Task: estimate the r2SCAN meta-GGA result for YCu5Si3 (Pnma).
Answer: net spin moment 0.00 μB per atom

Task: estimate the r2SCAN meta-GGA result for Ti2Ru3Sn2 (R3m).
Answer: volume 17.0 Å³/atom

Task: estimate the r2SCAN meta-GGA result for Pd8In2S (P4/mmm).
Answer: calculated band gap 0.00 eV

Q: What does r2SCAN meta-GGA give for Hf3TiC4 (P4/mmm)?
A: The calculated band gap is 0.00 eV.

Q: What does r2SCAN+rVV10, against HSE06's band edges give for Ti at the In position (TiIn) in In2SnTe (I-42d)?
A: The EC − ED is 0.11 eV and the deepest defect level measured from the nearest band edge is 0.11 eV.

Task: estimate the r2SCAN meta-GGA result for Zr3Fe4Ge4 (Immm).
Answer: crystal density 7.58 g/cm^3, signed distance to the hull of all other phases (positive above) 35 meV/atom, cohesive energy of the solid 5.14 eV/atom and D(EF) 0.49 per eV per atom

Task: estimate the r2SCAN+rVV10 result for Na2AgIn3 (Cm).
Answer: volume 25.2 Å³/atom

Task: estimate the r2SCAN meta-GGA result for the (131) surface of Ba4CaSnSi8B4O28 (Fmm2).
Answer: E_surf 1.24 J/m²

Q: What does r2SCAN meta-GGA give for SrZn2Sb2 (P-3m1)?
A: The bulk elastic modulus is 48 GPa.

Task: estimate the HSE06 hybrid DFT result for chalcopyrite copper aluminum diselenide.
Answer: calculated minimum direct energy gap 2.30 eV and calculated electronic band gap Eg with SOC included 2.26 eV
Measurements on CuAlSe2 (I-42d) find a band gap of 2.67 eV (chalcopyrite) and a band gap of 2.7 eV.

Q: What does r2SCAN+rVV10 give for BiOsSb14Te24 (Cm)?
A: The net spin moment is 0.00 μB per atom.

Q: What does r2SCAN meta-GGA give for DyMnO3 (P63cm)?
A: The volume is 12.3 Å³/atom.
Experimentally, it has a volume of 12.64 Å³/atom (diffraction).

Q: What does PET-MAD, on structures that it relaxed and DFT didn't give for a (201)-oriented surface of Ti4N (Cmmm) (remark: on (201), with the saddle 0.86 eV below the gas)?
A: The dissociative adsorption barrier of gas-phase H2O (MLIP, on MLIP-relaxed structures) is 0.00 eV.

Q: What does HSE06 hybrid DFT give for RbMnGaF6 (P312)?
A: The calculated minimum direct energy gap is 5.03 eV and the calculated electronic band gap Eg with SOC included is 5.02 eV.

Q: What does r2SCAN meta-GGA give for Ti2Cu (I4/mmm)?
A: The shear modulus μ is 61 GPa and the modulus of elasticity in tension is 158 GPa.

Q: What does HSE06 hybrid DFT give for CaMn2F6 (P42/mnm)?
A: The calculated minimum direct energy gap is 5.44 eV.

Q: What does r2SCAN meta-GGA give for Ba2Pt5Cu5 (Pmmm)?
A: The volume is 17.7 Å³/atom.

Q: What does r2SCAN+rVV10 give for InGa2AlO6 (P-1)?
A: The bulk elastic modulus is 173 GPa.

Task: estimate the r2SCAN+rVV10 result for Sr2IrZn (R3m).
Answer: net spin moment 0.00 μB per atom

Task: estimate the r2SCAN meta-GGA result for Sc4Si2N (I4/mmm) (remark: the magnetic order is undecided).
Answer: net spin moment 0.10 μB per atom

Q: What does derived from HSE06, and from the study of doping limits (r2SCAN, against HSE06's band edges) give for Ga5As3Te3 (Cm)?
A: The energy difference between the n-type and p-type doping limits is 0.54 eV.

Task: estimate the DFT-LDA result for a (221)-oriented surface of ZrZn (Pm-3m).
Answer: workfunction 3.96 eV

Task: estimate the r2SCAN meta-GGA result for TaRuSi (Ima2).
Answer: ΔHf -0.68 eV/atom

Q: What does r2SCAN+rVV10 give for a (001)-oriented surface of SnIrSe (P21/c) (remark: about 0.5 eV more on a face of like energy)?
A: The semilocal EA is 4.28 eV and the semilocal ionisation potential IP = E_vac − EV is 4.85 eV.

Task: estimate the the study of adsorption in HSE06+D4 (starting from r2SCAN's structures) result for the (110) surface of Sr3CdO4 (Pm-3m) (remark: at this coverage).
Answer: HSE06-D4 Ead of H -0.366 eV

Task: estimate the HSE06 hybrid DFT result for K2MnO4 (potassium manganate) (Pnma).
Answer: calculated minimum direct energy gap 1.83 eV

Task: estimate the HSE06 hybrid DFT result for BaGeO3 (P212121).
Answer: calculated minimum direct energy gap 5.58 eV, calculated electronic band gap Eg with SOC included 5.49 eV, crystal density 4.98 g/cm^3 and signed distance to the hull of all other phases (positive above) 24 meV/atom
As measured, BaGeO3 (hexagonal) has a density of 4.73 g/cm³.

Task: estimate the r2SCAN+rVV10 result for In2GeSe (I-42d).
Answer: crystal density 5.42 g/cm^3, signed distance to the hull of all other phases (positive above) 13 meV/atom and cohesive energy of the solid 3.32 eV/atom

Q: What does r2SCAN meta-GGA give for W3Si4 (I4/mmm)?
A: The shear modulus μ is 192 GPa and the modulus of elasticity in tension is 458 GPa.

Task: estimate the r2SCAN+rVV10 result for a (112)-oriented surface of C2ONSF (Pca21).
Answer: E_surf 0.12 J/m²

Q: What does r2SCAN+rVV10 give for MgCd2SeS2 (Cc)?
A: The bulk elastic modulus is 59 GPa.

Q: What does r2SCAN+U ΔSCF, scaled to measurement give for Ba2SrTeO6 (R-3)?
A: The Ce³⁺ 4f→5d_1 excitation energy is 3.35 eV.